DFT results

When Ni₂AuGa in P4/mmm is calculated with OFR2, the cell volume per atom is 12.8 Å³/atom. We ran r2SCAN on Pb5S4Te in R-3m (-2% biaxial strain in the (11-20) plane) and found that its cell volume per atom is 27.5 Å³/atom. We ran PBEsol on SrNi₂P₂ in I4/mmm and found that its cell volume per atom is 15.9 Å³/atom. When K₂MgH₃F in Immm is calculated with PET-MAD-S 1.6 (machine-learned potential), the cell volume per atom is 15.4 Å³/atom. We ran BEEF-vdW on Sn₂Se₃ in C2/m and found that its cell volume per atom is 28.5 Å³/atom. We ran HSE03+SOC on Pb₄ZnS₃Se₂ in R3m and found that its cell volume per atom is 26.5 Å³/atom. When Ta₃W₂Mo in P3m1 is calculated with r2SCAN, the cell volume per atom is 16.8 Å³/atom. When ZrTi3N4 in Pmmm is calculated with MACE-MPA-0 (machine-learned potential), the cell volume per atom is 10.3 Å³/atom. We ran PBEsol on Co₂FePd₅ in I4/mmm and found that its cell volume per atom is 13.4 Å³/atom. We ran vdW-DF3-opt1 on RbLi₂As in Fm3̄m and found that its cell volume per atom is 21.1 Å³/atom. We ran r2SCAN on Ta₃CrRu₄ in Im3̄m and found that its cell volume per atom is 15.3 Å³/atom. We ran HSE06 on elpasolite Cs₂LiYCl₆ and found that its cell volume per atom is 29.3 Å³/atom. In the lab, it shows a volume of 28.82 Å³/atom (diffraction). We ran optB88-vdW on LiCdPS4 in I-4 and found that its cell volume per atom is 23.5 Å³/atom. We ran LDA on Rb2PdF6 in P-3m1 (at 5 GPa) and found that its cell volume per atom is 13.2 Å³/atom. Experimentally, Rb2PdF6 (Fm-3m) at ambient pressure has a volume of 17.48 Å³/atom (diffraction). We ran OFR2 on L10 PtCd and found that its cell volume per atom is 16.8 Å³/atom. We ran PET-OMat-S (machine-learned potential) on HfZrMoAu in F4̄3m and found that its cell volume per atom is 19.0 Å³/atom. We ran r2SCAN on Li₃RhO₄ in Cmmm (-2% biaxial strain parallel to (010)) and found that its cell volume per atom is 8.6 Å³/atom. We ran PET-OMAD-S (machine-learned potential) on GeSi₂ in Imma (-3% biaxial strain parallel to (001)) and found that its cell volume per atom is 20.1 Å³/atom. When SrOsIrSe6 in P312 is calculated with LDA, the cell volume per atom is 22.4 Å³/atom. We ran SOGGA on Heusler Ni₂ZnGe and found that its cell volume per atom is 11.6 Å³/atom. We ran PBEsol on LaScIr in P4/nmm and found that its cell volume per atom is 23.0 Å³/atom. When LaInGaSn in Pmmm is calculated with r2SCAN+SOC, the cell volume per atom is 25.6 Å³/atom. We ran SG4 on Pt₃Sn₂S₂ in R3̄m and found that its cell volume per atom is 19.5 Å³/atom. When In₂Al₂P₃As in P3m1 is calculated with PET-OMat-S (machine-learned potential), the cell volume per atom is 24.2 Å³/atom. We ran PBEsol on RbAgCaH₄ in I4mm and found that its cell volume per atom is 17.8 Å³/atom. When α-CO (at p = 1 GPa) is calculated with PET-OMat-S+D3(BJ) (machine-learned potential), the cell volume per atom is 17.9 Å³/atom. We ran HSE06 on RbK₂NaBr₄ in P2/m and found that its cell volume per atom is 36.0 Å³/atom. When GeSi₅ in P3m1 (-0.75% biaxial strain parallel to (0001)) is calculated with r2SCAN, the cell volume per atom is 20.3 Å³/atom. When B5N3As2 in Imm2 is calculated with PBEsol, the cell volume per atom is 8.6 Å³/atom. When Ti₂MoRu in P4/mmm is calculated with SCAN, the cell volume per atom is 14.9 Å³/atom. When Mn₂CoNi in I4̄m2 is calculated with HSE06 (remark: doubtful), the cell volume per atom is 13.7 Å³/atom. When ScIn2AlN4 in Pmm2 is calculated with LDA, the cell volume per atom is 10.9 Å³/atom.